Computed values

[HSE] Nd4InSbS9 [P4_32_12] (remark: 4f levels left out): computed E_g^dir = 3.13 eV
[B3LYP] Ba2TiGe2O8 [Cmm2]: computed E_g^dir = 5.87 eV
[HSEsol] danburite (CaSi2B2O8): computed E_g^dir = 7.65 eV
[PBE0] body-centered cubic Ag3PO4, r²SCAN-relaxed geometry: computed E_g^dir = 2.65 eV
[G0W0 from PBE] pyrope (Mg3Al2Si3O12), r²SCAN-relaxed geometry: computed E_g^dir = 8.29 eV [observed: band gap = 8.7 eV (pyrope, 300 K, normal-incidence specular reflectance)]
[LC-ωPBE] CsTmZnTe3 [Cmcm], after r2SCAN+rVV10 structural relaxation (remark: 4f levels left out): computed E_g^dir = 6.41 eV
[G0W0 from r²SCAN] SrIn2O4 [Pnma], r²SCAN-relaxed geometry: computed E_g^dir = 3.91 eV [observed: band gap = 3.67 eV (orthorhombic, powder, diffuse reflectance)]
[r²SCAN0] MoI2 [Cmce]: computed E_g^dir = 3.51 eV
[r²SCANh] Rb3Ta2AsS11 [Cc]: computed E_g^dir = 2.86 eV [observed: optical gap = 2.21 eV (powder, electronic absorption spectroscopy)]
[LC-ωPBE] LuCd4O(BO3)3 [Cm], r²SCAN-relaxed geometry: computed E_g^dir = 9.45 eV
[PBEsol-1/2] BaSrTi2O6 [Fm-3m], r²SCAN-relaxed geometry: computed E_g^dir = 3.39 eV [observed: BaSrTi2O6 (alloy, Pm-3m): smallest direct gap = 3.96 eV (film, optical transmittance)]
[G0W0 from HSE06] defect chalcopyrite CdGa2S4 [I-4], r²SCAN-relaxed geometry: computed E_g^dir = 3.93 eV [observed: smallest direct gap = 3.44 eV (direct, optical absorption)]
[evGW0] Pb3Bi(PO4)3 [Cc], r²SCAN-relaxed geometry: computed E_g^dir = 6.32 eV
[DD-r²SCANH with spin-orbit coupling] KH3Se2O6 [Pbcn], after r2SCAN+rVV10 structural relaxation: computed E_g^dir = 7.99 eV [observed: optical gap = 4.88 eV (single crystal, 293 K, optical absorption edge)]
[GGA-PBE] livingstonite (HgSb4S8): computed E_g^dir = 1.35 eV
[G0W0 from HSE06] Ba2InSbSe5 [Cmc2_1], after r2SCAN+rVV10 structural relaxation: computed E_g^dir = 2.44 eV
[HSE] rutile ZnF2 [P42/mnm]: computed E_g^dir = 6.16 eV [observed: band gap = 7.0 eV]
[G0W0 from r²SCAN] CaZnOS [P6_3mc], r²SCAN-relaxed geometry: computed E_g^dir = 4.56 eV [observed: band gap = 3.7 eV (hexagonal)]
[LC-ωPBE] chalcopyrite CdSnP2 [I-42d], on the r2SCAN+rVV10 structure: computed E_g^dir = 5.67 eV [observed: band gap = 1.2 eV]
[SCAN] chalcopyrite AgAlSe2: computed E_g^dir = 1.70 eV [observed: band gap = 2.55 eV (chalcopyrite)]
[PBE0] filled skutterudite CeFe4P12 [Im-3], r²SCAN-relaxed geometry: computed E_g^dir = 2.21 eV [observed: band gap = 0.1 eV (filled skutterudite, NMR)]
[r²SCANh] KSb5S8 [Pc], on the r2SCAN+rVV10 structure: computed E_g^dir = 2.28 eV [observed: optical gap = 1.82 eV (crystalline)]
[r²SCAN0] vaesite (NiS2), r²SCAN-relaxed geometry: computed E_g^dir = 4.03 eV
[HSE] TiS3 [P21/m]: computed E_g^dir = 1.04 eV [observed: band gap = 1.3 eV]
[HSE] rock-salt PbSe [Fm-3m]: computed E_g^dir = 0.79 eV [observed: smallest direct gap = 0.29 eV (rocksalt, 300 K)]
[DD-RSH-CAM with spin-orbit coupling] Na3Sn2ClF6 [R-3c], on the r2SCAN structure: computed E_g^dir = 6.05 eV
[vdW-DF3-opt2] InI [Cmcm]: computed E_g^dir = 1.19 eV
[GLLB-SC] CuP2 [P21/c], on the r2SCAN structure: computed E_g^dir = 1.51 eV
[revPBE] BaCuTeF [P4/nmm]: computed E_g^dir = 1.07 eV [observed: band gap = 2.3 eV]
[G0W0 from PBE] demicheleite-(Cl) (BiSCl), after r2SCAN+rVV10 structural relaxation: computed E_g^dir = 2.72 eV [observed: band gap = 1.9 eV (powder)]
[HSEsol] Rb3Nb2AsSe11 [Cc]: computed E_g^dir = 2.03 eV
[G0W0 from r²SCAN] RbInS2 [C2/c], after r2SCAN+rVV10 structural relaxation: computed E_g^dir = 3.95 eV